Comparing methods with experiment: lattice constant a

ε-FeSi (P213)
- expt.: 4.488 Å (cubic B20 (FeSi type), powder X-ray diffraction with Rietveld refinement)
- expt.: 4.489 Å (cubic)
- expt.: 4.483 Å
- expt.: 4.488 Å (cubic)
- calculated, PBEsol: 4.406 Å
- calculated, r2SCAN: 4.405 Å
- calculated, PBE: 4.448 Å
- calculated, AM05: 4.396 Å
- calculated, HSE06+D3: 4.427 Å

Hf2SnC MAX phase
- expt.: 3.32 Å
- expt.: 3.32 Å
- expt.: 3.3 Å
- calculated, HSE06: 3.316 Å
- calculated, PBE0: 3.316 Å
- calculated, r2SCAN: 3.332 Å
- calculated, PBEsol: 3.303 Å
- calculated, vdW-DF-cx: 3.314 Å

MgFe6Ge6 (P6/mmm)
- expt.: 5.067 Å
- calculated, PBEsol: 4.962 Å
- calculated, r2SCAN: 5.049 Å
- calculated, PBE: 5.037 Å

CoP3 skutterudite
- expt.: 7.707 Å
- expt.: 7.711 Å (diffraction)
- expt.: 7.702 Å (skutterudite, 298 K)
- expt.: 7.706 Å (skutterudite)
- calculated, PBEsol: 7.64 Å
- calculated, r2SCAN: 7.69 Å
- calculated, r²SCAN+rVV10: 7.675 Å
- calculated, LDA: 7.593 Å
- calculated, PBE0: 7.655 Å

trigonal Mg3As2
- expt.: 4.264 Å (La2O3 type)
- expt.: 4.26 Å (hexagonal high-temperature modification)
- calculated, r2SCAN: 4.256 Å
- calculated, PBEsol: 4.261 Å
- calculated, PBE: 4.296 Å

gamma-Fe2SiO4 (Fd-3m)
- expt.: 8.234 Å (ringwoodite (spinel), synthetic)
- expt.: 8.231 Å (ahrensite)
- expt.: 8.235 Å (gamma (spinel), powder, 298 K, X-ray diffraction in diamond anvil cell)
- calculated, PBE: 8.253 Å
- calculated, PBEsol: 8.158 Å
- calculated, LDA: 8.08 Å

elpasolite Rb2NaNiF6
- expt.: 8.37 Å (powder)
- calculated, PBE+U: 8.527 Å
- calculated, r2SCAN: 8.312 Å

SiI3 (R-3)
- expt.: 7.144 Å (single crystal, 173 K, single-crystal X-ray diffraction)
- calculated, HSE06+D3: 7.379 Å

ThCuPO (P4/nmm)
- expt.: 3.894 Å
- calculated, r2SCAN: 3.893 Å

zircon-type BTaO4
- expt.: 6.213 Å (zircon type)
- calculated, PBE: 6.28 Å
- calculated, PBEsol: 6.221 Å
- calculated, r2SCAN: 6.223 Å

YRh2Ge2 (I4/mmm)
- expt.: 4.103 Å (CeAl2Ga2 type)
- calculated, r2SCAN: 4.109 Å
- calculated, PBEsol: 4.08 Å

Dy2CoGa8 (P4/mmm)
- expt.: 4.222 Å (Ho2CoGa8 type)
- expt.: 4.231 Å (tetragonal Ho2CoGa8 type, powder XRD)
- calculated, PBE: 4.239 Å

Rb2HgF4 (I4/mmm)
- expt.: 4.556 Å (single crystal, single-crystal diffraction)
- calculated, PBEsol: 4.601 Å
- calculated, r2SCAN: 4.589 Å

L21 YCu2In
- expt.: 6.601 Å (diffraction)
- calculated, PBEsol: 6.539 Å
- calculated, r2SCAN: 6.595 Å
- calculated, PBE: 6.656 Å

half-Heusler ErAuSn
- expt.: 6.606 Å (MgAgAs type, X-ray powder diffraction)
- expt.: 6.605 Å (powder X-ray diffraction)
- calculated, PBEsol: 6.661 Å

ZnBr2 (R-3m)
- expt.: 3.92 Å (CdCl2 type)
- expt.: 3.93 Å (C19)
- calculated, r²SCAN+D3(BJ): 3.731 Å